Simulation summary

[GGA-PBEsol] AgCa (Cmcm), neutral silver vacancy, 24 atoms/cell: mean radial displacement of the defect's first coordination shell (positive outward) = 0.003 Å, max. displacement of host atoms = 0.052 Å
[MACE-MPA-0 (machine-learned potential)] ordered Ga0.5Al0.5P (P-4m2), neutral aluminum vacancy, 32-atom host supercell, chemical potentials taken from the elemental phases: defect formation enthalpy ΔHf = 3.2 eV
[GGA-PBEsol] Ge2N4Si (P2_1/m): shortest interatomic distance = 1.734 Å
[GGA-PBEsol] HfN6Ti4Zr (Pm): formation energy per atom = -1.9 eV atom⁻¹
[r²SCAN+rVV10] 4H-zinc sulfide, indium substitutional on zinc (site 1 of 2), site fraction 1/16 (remark: doubtful: it includes the strain energy of another functional's geometry): ΔE_sub = 2.2 eV
[WC] Ga3Pt2, (0001)-oriented slab, around 10 Å in thickness: average DOS within approximately ±0.2 eV of the Fermi level = 0.192 states/eV per atom
[GGA-PBEsol] (010) GST surface (Cm), 9.0 Å thick: average nearest-neighbour interatomic distance = 2.790 Å, film thickness t from the outermost nuclear positions = 6.553 Å, shortest interatomic distance = 2.692 Å
[MACE-MPA-0 (machine-learned potential)] Co8MoNb3 (P-4m2): B0 = 227 GPa
[LDA] MgZn4S5 (Imm2), (100) surface, 5.7 Å film: VBM depth below vacuum = 6.2 eV
[revPBE] (110) titanium orthosilicate surface (I4_1md), 4.4 Å thick: calculated lowest direct band-gap energy E_dir = 3.356 eV
[PBE+D3(BJ)] Al2GaInSe3Te (Cm): B0 = 28 GPa
[PW91] HfO8Si2Zr (I-4), nitrogen substitutional on oxygen (site 1 of 2), site fraction 1/16: M_tot per cell = 1 Bohr magnetons, highest spin moment of any atom = 0.640 Bohr magnetons
[r²SCAN] BiGa2Se4 (P4/nnc), neutral interstitial copper, 28-atom host supercell, chemical potentials taken from the elemental phases: defect formation enthalpy ΔHf = 1.7 eV
[GGA-PBEsol] Al2As2GaP (P3m1), neutral interstitial lithium, 24 atoms/cell: calculated maximum gap around the Fermi energy = 1.110 eV, calculated energy gap between occupied and unoccupied states = 0.000 eV
[LDA] (110) fluorite-type cobalt disilicide surface (Fm-3m), 3.8 Å thick: average DOS within approximately ±0.2 eV of the Fermi level = 0.625 states/eV per atom
[MACE-MPA-0 (machine-learned potential)] FeO6PbRuSr (F-43m): atomic volume = 13 A^3/atom
[GGA-PBEsol] (001) lithium niobate surface (C2/c), 14.7 Å thick: surface energy per unit area = 2.3 J/m²
[BLYP] (11-20) vanadium nitride surface (P6_3mc), 4.5 Å thick: average DOS within approximately ±0.2 eV of the Fermi level = 0.717 states/eV per atom
[GGA-PBE] (010) CGe4Si3Sn2 surface (Cm), 5.8 Å thick: average nearest-neighbour interatomic distance = 2.278 Å, film thickness t from the outermost nuclear positions = 5.307 Å, shortest interatomic distance = 1.803 Å
[GGA-PBEsol] (110) AlCo2Cr surface (Fm-3m), 8.0 Å thick (remark: doubtful): average DOS within approximately ±0.2 eV of the Fermi level = 1.133 states/eV per atom, spin polarization near EF = 52.75 %, highest spin moment of any atom = 1.943 Bohr magnetons
[GGA-PBE] ClFRb2 (P4/mbm): Voigt–Reuss–Hill shear modulus = 6.84 GPa, Young's modulus (Voigt–Reuss–Hill average) = 17.72 GPa, elastic constant C11 = 30.87 GPa, elastic constant C12 = 5.00 GPa, elastic constant C13 = 3.43 GPa, elastic constant C33 = 45.99 GPa
[WC] W2MoSi6 (Fmmm), (100) surface, 9.1 Å film: average DOS within approximately ±0.2 eV of the Fermi level = 0.479 states/eV per atom
[GGA-PBE] O8PbS2Sr (Pmc2_1): me* = 1.15 m_0
[LDA] Br2Cl3Cs2IPb2 (Pmm2): hole eff. mass (directional harmonic avg.) = 0.198 m_0
[GGA-PBEsol] B20 manganese monosilicide: average DOS within approximately ±0.4 eV of the Fermi level = 0.764 states/eV per atom, spin polarization near EF = -22.26 %, highest spin moment of any atom = 0.963 Bohr magnetons; vs experimental value: ordered moment 0.4 μB (cubic B20, for Mn, 0 K)
[GGA-PBE] LiNaNbO6Ta (R3), nickel substitutional on lithium, site fraction 1/4 (remark: doubtful): ΔE_sub = 4.3 eV
[GGA-PBE] BiKTl2 (Fm-3m): a = 8.176 Å, density ρ = 7.984 g/cm3, average nearest-neighbour interatomic distance = 3.540 Å, shortest interatomic distance = 3.540 Å
[PBE+D3(BJ)] (010) Al2GaP3 surface (Cc), 11.7 Å thick (remark: doubtful: it includes the strain energy of another functional's geometry): surface energy per unit area = 1.1 J/m²
[GGA-PBE] (11-20) scandium aluminate surface (R3c), 5.1 Å thick (remark: doubtful: it includes the strain energy of another functional's geometry): surface energy per unit area = 1.5 J/m²
[GGA-PBEsol] ZrTi2NbN4 (R3m), (11-20) surface, 7.7 Å film: average DOS within approximately ±0.2 eV of the Fermi level = 0.507 states/eV per atom
[MACE-MPA-0 (machine-learned potential)] ordered Sc0.5In0.5N (P4/mmm), sulfur substitutional on nitrogen (next to 2 In and 4 Sc), site fraction 1/16: ΔE_sub = 0.6 eV
[r²SCAN] (111) Ru3Ta surface (Pm-3m), 6.7 Å thick: surface energy per unit area = 2.5 J/m²